First-principles data

With DFT (PBEsol), we obtain for hexagonal hafnium digermanide in P6₂22, hexagonal (on the lattice of TaGe2) a lowest optical phonon at the zone centre (negative if imaginary) of 86.73 cm⁻¹.
Calculations on AgMn2TlTe4 in I-42m with DFT (PBEsol) yield a computed smallest direct gap of 0.631 eV.
Calculations on Pd2CoAu in P4/mmm with PBEsol+SOC yield a density of states within about 0.2 eV of the Fermi level of 0.886 states/eV per atom, a largest spin moment on one atom of 2.005 μB and a largest orbital moment on one atom, in size of 0.121 μB.
Calculations on rhombohedral ordered Mg₀.₅Zn₀.₅Se in R3m, rhombohedral (+3% biaxial strain in the (0001) plane, other dimensions held) with r2SCAN meta-GGA yield an energy relative to the unstrained cell of 16.96 meV/atom and a mean in-plane stress, positive in tension of 3.525 GPa.
With HSEsol, we obtain for B33 NiTi (-0.5% biaxial strain in the (001) plane) (remark: without LO-TO splitting) a highest zone-center phonon of 271 cm⁻¹.
With SG4, we obtain for tetragonal MgAg₂SiTe₄ in I4̄2m, tetragonal a formation energy of -0.18 eV per atom.
Calculations on monoclinic HfTi₄Mn in C2/m, monoclinic (-1.2% biaxial strain in the (001) plane) with r2SCAN meta-GGA (remark: without LO-TO splitting) yield a highest zone-center phonon of 307 cm⁻¹.
With GAM, we obtain for monoclinic Ba₃RaPd₂O₆ in C2, monoclinic a formation energy of -1.64 eV per atom.
Calculations on triclinic As₄S₃O in P1, triclinic with DFT-LDA (remark: doubtful: it includes the strain energy of another functional's geometry) yield a formation energy of -0.25 eV per atom.
With GW (G0W0@r2SCAN), we obtain for 3R-silver indium oxide a computed smallest direct gap of 2.522 eV. Measurements on it find a smallest direct gap of 3.0 eV (3-layer polytype, powder, diffuse reflectance).
Calculations on BaCaScNbO6 in F-43m with HISS (remark: doubtful: it includes the strain energy of another functional's geometry) yield an energy of mixing from Ba2ScNbO6 and Ca2ScNbO6 in the Fm-3m structure of 11.44 meV/atom.
With DFT (PBEsol), we obtain for tetragonal Al₄PAsSb₂ in I4̄, tetragonal a computed smallest direct gap of 1.133 eV.
With r2SCAN meta-GGA, we obtain for CdHgZn2S4 in Cm (-0.75% uniaxial strain along [010]) a lowest optical phonon at the zone centre (negative if imaginary) of 25.61 cm⁻¹, a mean electronic relative permittivity of 6.104 and a long-wavelength refractive index (mean over directions) of 2.471.
Calculations on HgTe in F-43m (-4.5% biaxial strain in the (001) plane) with DFT-LDA yield a volume of 32.6 Å³ per atom. Experiment gives unstrained HgTe (F-43m) a volume of 34.01 Å³/atom (diffraction).
Calculations on FeOCl-type titanium nitride bromide with DFT-LDA yield a volume of 17.3 Å³ per atom. As measured, it has a volume of 18.26 Å³/atom (diffraction).
With DFT (PBEsol), we obtain for NaLi2VO4 in I-42m a bulk modulus of 53 GPa.
Calculations on monoclinic AlGa₃N₃As in Cm, monoclinic with DFT-LDA yield a density of states within about 0.2 eV of the Fermi level of 0.077 states/eV per atom.
With HSE06 hybrid DFT, we obtain for orthorhombic Ba₂CdO₃ in Immm, orthorhombic a computed smallest direct gap of 3.065 eV.
Calculations on tetragonal PbNi₂Sn₂O₇ in I4/mmm, tetragonal with HSE06 hybrid DFT (remark: not the ground state) yield a formation energy of -1.41 eV per atom.
With HSE06 hybrid DFT, we obtain for cubic MnRuAuAl in F4̄3m, cubic a lowest optical phonon at the zone centre (negative if imaginary) of 147.4 cm⁻¹.
With DFT (PBEsol), we obtain for rock-salt cesium bromide (remark: without LO-TO splitting) a highest zone-center phonon of 73 cm⁻¹. Experiment gives CsBr (Pm-3m) a highest zone-centre phonon of 76.39 cm⁻¹ (measured phonon dispersion).
With DFT (PBEsol), we obtain for hexagonal LaGaAl in P6₃/mmc, hexagonal a formation energy of -0.59 eV per atom.
Calculations on trigonal ZrHfGeS₆ in P3m1, trigonal with GW (G0W0@HSE06) yield a computed smallest direct gap of 2.318 eV.
With DFT (PBEsol), we obtain for Ti2NbCu3 in P-6m2 a lowest optical phonon at the zone centre (negative if imaginary) of 52.65 cm⁻¹.